Computed values

Q: What does LDA give for monoclinic TiWZr2Te8 (C2/m) (biaxially strained by -4.5% in the (100) plane)?
A: The DOS within ~0.4 eV of EF is 0.580 states/eV per atom.

Task: estimate the vdW-DF2 result for cubic NiMn4InSe8 (F-43m) (remark: doubtful).
Answer: DOS within ~0.4 eV of EF 0.579 states/eV per atom, spin polarization ratio near the Fermi energy 51.70 % and largest atomic spin magnetic moment 3.777 μB

Task: estimate the PBEsol result for monoclinic RhPtCa2Si2 (P21/m) (biaxially strained by +0.75% in the (001) plane).
Answer: DOS within ~0.4 eV of EF 0.526 states/eV per atom, ΔE vs. the undeformed cell 0.732 meV per atom and average in-plane stress (σxx + σyy)/2 (tensile > 0) 0.910 GPa

Task: estimate the PBEsol result for rhombohedral Pb6Ge3Si5 (R3m).
Answer: DOS within ~0.4 eV of EF 0.348 states/eV per atom

Q: What does HSE12s give for monoclinic Ni9Nb4Ti2 (C2/m)?
A: The DOS within ~0.4 eV of EF is 0.691 states/eV per atom.

Task: estimate the LDA result for orthorhombic SnGe10C3 (Imm2).
Answer: DOS within ~0.4 eV of EF 0.187 states/eV per atom

Q: What does BEEF-vdW give for Hf3Co4Ge4 (Immm)?
A: The DOS within ~0.4 eV of EF is 0.712 states/eV per atom.

Task: estimate the r2SCAN+D3(BJ) result for triclinic C12H12Cl4AuN2 (P-1) (remark: doubtful: a missing or small moment may come from starting with too little spin, or none).
Answer: DOS within ~0.4 eV of EF 0.125 states/eV per atom

Q: What does PBEsol give for W3MoGe2Si6 (Pm) (+3% uniaxial strain along [010], other dimensions held)?
A: The DOS within ~0.4 eV of EF is 0.166 states/eV per atom, the ΔE vs. the undeformed cell is 16.51 meV per atom and the applied uniaxial stress (σ > 0 for tension) is 12.49 GPa.

Q: What does r2SCAN give for monoclinic RuMn5Pt6 (C2/m) (remark: not the ground state; doubtful)?
A: The DOS within ~0.4 eV of EF is 0.678 states/eV per atom, the spin polarization ratio near the Fermi energy is 17.25 % and the largest atomic spin magnetic moment is 4.087 μB.

Task: estimate the BEEF-vdW result for trigonal Sn4Cu (P3121).
Answer: DOS within ~0.4 eV of EF 0.491 states/eV per atom

Q: What does rVV10 give for trigonal Sn2VTiS8 (P-3m1) (biaxially strained by -1.2% in the (0001) plane)?
A: The DOS within ~0.4 eV of EF is 0.295 states/eV per atom, the spin polarization ratio near the Fermi energy is 59.57 %, the largest atomic spin magnetic moment is 1.106 μB, the ΔE vs. the undeformed cell is 2.643 meV per atom and the average in-plane stress (σxx + σyy)/2 (tensile > 0) is -1.807 GPa.

Q: What does HSE06 give for monoclinic violet tungsten oxide?
A: The DOS within ~0.4 eV of EF is 0.160 states/eV per atom.

Q: What does r2SCAN+rVV10 give for monoclinic Ni6Pt4Co3Fe (Pm)?
A: The DOS within ~0.4 eV of EF is 0.929 states/eV per atom, the spin polarization ratio near the Fermi energy is -67.15 % and the largest atomic spin magnetic moment is 3.191 μB.

Q: What does r2SCAN give for orthorhombic AlIr6Li5 (Immm) (constrained to the Mg5Ir6Al lattice)?
A: The DOS within ~0.4 eV of EF is 0.951 states/eV per atom.

Task: estimate the r2SCAN result for orthorhombic PtZrGe (Pnma) (biaxially strained by -1% in the (001) plane).
Answer: DOS within ~0.4 eV of EF 0.239 states/eV per atom, ΔE vs. the undeformed cell 3.579 meV per atom and average in-plane stress (σxx + σyy)/2 (tensile > 0) -3.235 GPa

Task: estimate the revTPSS result for thiospinel nickel cobalt sulfide (biaxially strained by -3% in the (001) plane).
Answer: DOS within ~0.4 eV of EF 0.514 states/eV per atom

Q: What does PBEsol give for monoclinic Ta6O (C2/m)?
A: The DOS within ~0.4 eV of EF is 0.654 states/eV per atom.

Task: estimate the rev-vdW-DF2 result for NbMoTe4 (P-3m1) (-1% biaxial strain in the (0001) plane).
Answer: DOS within ~0.4 eV of EF 0.502 states/eV per atom, ΔE vs. the undeformed cell 2.470 meV per atom and average in-plane stress (σxx + σyy)/2 (tensile > 0) -1.316 GPa

Q: What does r2SCAN-L give for Pd2Pt7AuAg (Cm) (+1% biaxial strain in the (010) plane)?
A: The DOS within ~0.4 eV of EF is 1.277 states/eV per atom.

Q: What does revTPSS give for monoclinic WRe3Te2S2Se4 (Pm)?
A: The DOS within ~0.4 eV of EF is 0.381 states/eV per atom.

Q: What does AM05 give for monoclinic Sn6Ru5Co (C2/m)?
A: The DOS within ~0.4 eV of EF is 1.088 states/eV per atom, the spin polarization ratio near the Fermi energy is -25.33 % and the largest atomic spin magnetic moment is 1.396 μB.

Task: estimate the r2SCAN result for η-manganese(II) nitride (moments aligned ferromagnetically).
Answer: DOS within ~0.4 eV of EF 0.440 states/eV per atom, spin polarization ratio near the Fermi energy 10.42 % and largest atomic spin magnetic moment 3.537 μB
In the lab, Mn3N2 (I4/mmm) shows an ordered moment of 3.4 μB (for Mn, 11 K, neutron powder diffraction).

Q: What does PBEsol+SOC give for rhombohedral AlTi3Mn2S8 (R-3m)?
A: The DOS within ~0.4 eV of EF is 0.615 states/eV per atom, the largest atomic spin magnetic moment is 4.017 μB and the maximum on-site orbital magnetic moment (absolute value) is 0.010 μB.